Calculated properties

r2SCAN+rVV10 gives rhombohedral ordered In0.5Al0.5P in R3m (+2.4% [11-20] uniaxial strain) a mean electron mass of 0.38 electron masses.
DFT (LDA) predicts that ReMoO6 in P4/mnc has a bulk modulus of 112 GPa.
DFT-PBE predicts that tetragonal Lu2FeGa8 in P4/mmm has a density of states within about 0.4 eV of the Fermi level of 0.413 states/eV per atom.
MACE-MPA-0 (machine-learned potential) gives ZrTiO4 in P-4m2 a volume of 11 Å³ per atom.
rev-vdW-DF2 predicts that trigonal AgAuB2C2 in P-3m1 (biaxially strained by -2% in the (0001) plane) has a lattice constant a of 2.701 Å, a lattice constant c of 10.31 Å, a density of 8.934 g/cm³, a mean distance to the nearest neighbour of 1.939 Å, a shortest distance from Au to its first shell of neighbours of 2.701 Å and a longest distance from Au to its first shell of neighbours of 2.701 Å.
DFT-PBE gives rock-salt YN (-1.5% [110] uniaxial strain) (remark: doubtful: the gap is so narrow that the bands may be crossed or inverted) a theoretical smallest direct gap of 0.533 eV. Experiment gives unstrained YN (Fm-3m) a smallest direct gap of 1.45 eV (powder, optical absorption edge).
DFT-PBEsol predicts that Ruddlesden-Popper Sr2SnO4 in I4/mmm (biaxially strained by +0.5% in the (001) plane) has a lattice constant a of 4.084 Å, a lattice constant c of 12.52 Å, a density of 5.695 g/cm³, a mean distance to the nearest neighbour of 2.142 Å, a shortest distance from Sr to its first shell of neighbours of 2.377 Å and a longest distance from Sr to its first shell of neighbours of 2.377 Å. Measurements on unstrained Sr2SnO4 (K2MgF4 type, I4/mmm) find a = 4.037, c = 12.53 Å.
PET-OMat-S (machine-learned potential) gives AlB2-type MgB2 in P6/mmm an energy of formation of -0.1 eV per atom. Measurements on it find a formation enthalpy of -13.3 kcal/mol, or -0.192 eV/atom (298 K).
PET-OMat-S (machine-learned potential) predicts that trigonal InGaPSb in P3m1 has an energy of formation of -0.1 eV per atom.
DFT (LDA) gives 21R-SiC a theoretical smallest direct gap of 2.910 eV. In experiments on SiC (3C, F-43m), the smallest direct gap is 6.0 eV (298 K).
DFT-PBE gives CuPt-type In0.5Ga0.5P (biaxially strained by -2% in the (0001) plane) a lattice constant a of 3.972 Å, a lattice constant c of 20.13 Å, a density of 4.465 g/cm³, a mean distance to the nearest neighbour of 2.416 Å, a shortest distance from Ga to its first shell of neighbours of 2.373 Å and a longest distance from Ga to its first shell of neighbours of 2.418 Å.
DFT-PBEsol gives Ba2BiTaO6 in Amm2 (on the lattice of Pb2BiTaO6) a mean electron mass of 1.04 electron masses.
DFT (LDA) predicts that monoclinic NbSe2Br2 in C2/m (biaxially strained by +1.2% in the (001) plane) has a theoretical smallest direct gap of 0.630 eV.
DFT-PBE gives Sb2O5 in I4/mmm a volume of 19 Å³ per atom. In the lab, Sb2O5 (C2/c) shows a volume of 11.37 Å³/atom (diffraction).
HSE06@PBE predicts that MgZrO3 in Cm (-2.4% biaxial strain in the (001) plane) has a theoretical smallest direct gap of 4.840 eV.
PBE0 predicts that rhombohedral CdScInO4 in R3m has a theoretical smallest direct gap of 3.281 eV.
DFT (LDA) predicts that rhombohedral YHg in R-3m has a longitudinal speed of sound in a polycrystal of 3.333 km/s, a transverse speed of sound in a polycrystal of 1.623 km/s and an elastic Debye temperature of 183.8 K.
AM05 gives cubic NaAsF6 in Fm-3m (remark: doubtful) a hole mass (harmonic mean over directions) of 5.545 m_e.
DFT (LDA) predicts that ilmenite-type MgGeO3 in R-3 (+0.75% [11-20] uniaxial strain) has a mean electron mass of 0.35 electron masses.
DFT-PBEsol gives rhombohedral Mg2GeSiO6 in R3 (biaxially strained by +1% in the (0001) plane) a mean electron mass of 0.39 electron masses.
LAK predicts that trigonal ordered Ta0.5Nb0.5N in P3m1 has a density of states within about 0.2 eV of the Fermi level of 0.227 states/eV per atom and a mean Fermi velocity of 3.200 10⁵ m/s.
GW (G0W0 from PBE) gives cubic Mg2Sn (pressure: 8 GPa) a theoretical band gap of 0.3 eV. Experiment gives Mg2Sn (antifluorite, Fm-3m) at ambient pressure a band gap of 0.33 eV (0 K).
SevenNet-l3i5 (machine-learned potential) predicts that rhombohedral Na2Ca6BiSbO12 in R-3 has an energy of formation of -2.3 eV per atom.
DFT-PBEsol predicts that hexagonal Au2AgSn in P-6m2 has a lattice constant a of 4.214 Å, a lattice constant c of 5.496 Å, a density of 12.19 g/cm³ and a mean distance to the nearest neighbour of 2.752 Å.
DFT-r2SCAN predicts that rhombohedral LiMnC2O6 in R-3 has a largest spin moment on one atom of 4.050 μB.
DFT-PBEsol gives rhombohedral Li2Cr3TeO8 in R-3m (biaxially strained by +0.75% in the (10-10) plane) a largest spin moment on one atom of 2.672 μB, an energy relative to the unstrained cell of 0.798 meV/atom and a mean in-plane stress, positive in tension of 1.867 GPa.
DFT-r2SCAN predicts that monoclinic TaNS in P2_1/c has a density of 9.251 g/cm³, a mean distance to the nearest neighbour of 2.224 Å, a lattice constant a of 5.437 Å, a lattice constant b of 5.585 Å, a lattice constant c of 5.430 Å and a β of the conventional cell of 98.72 °.
SevenNet-l3i5 (machine-learned potential) gives trigonal Ce2SnO6 in P-3m1 (remark: without LO-TO splitting) a top optical phonon of 493 cm⁻¹.
LAK gives K3MoBr6 in Fm-3m a hole mass (harmonic mean over directions) of 2.355 m_e and a largest spin moment on one atom of 2.536 μB.
DFT (LDA) predicts that rhombohedral InAlSeTe2 in R3m has an energy of formation of -0.4 eV per atom.
DFT-PBE gives rhombohedral Ba2LaIrO6 in R-3 a density of states within about 0.2 eV of the Fermi level of 0.362 states/eV per atom, a spin polarisation near the Fermi level of -96.70 % and a largest spin moment on one atom of 0.868 μB.
PET-OMAD-S (machine-learned potential) predicts that tetragonal In6AlN7 in I-4m2 has a lowest optical phonon at the zone centre (negative if imaginary) of 59.87 cm⁻¹.